compound  symmetry  system  theory  remark  volume per atom [Å3/atom]  measured
intermetallic TiCr2Pt9  P4/mmm  -  DFT-HSE06  -  15  -
C5H5ClIP  P21/m  -  PET-OMAD-S+D3(BJ) (machine-learned potential)  -  15  -
CaAs (calcium arsenide)  P-62m  -  DFT-PBEsol  -  26  volume 26.39 Å³/atom (diffraction)
UCoGa5  P4/mmm  -  PBEsol+SOC  -  16  volume 17.24 Å³/atom (diffraction)
intermetallic Fe4CoNi3  P4/mmm  -  DFT-PBEsol  -  11  -
NbWGe2Si2  C2/m  -  DFT-r2SCAN  -  15  -
Sn2PtS3Se3  P3m1  P = 1.5 GPa  CHGNet 0.3.0+D3(BJ) (machine-learned potential)  doubtful: it relaxed to a cell whose proportions differ from the given one's by over 8%  21  -
C4H16B5NO11  P1  biaxial ε_∥ = +0.75%, (001) plane  SevenNet-0+D3(BJ) (machine-learned potential)  -  9  unstrained C4H16B5NO11 (P1): volume 9.50 Å³/atom (120 K, diffraction)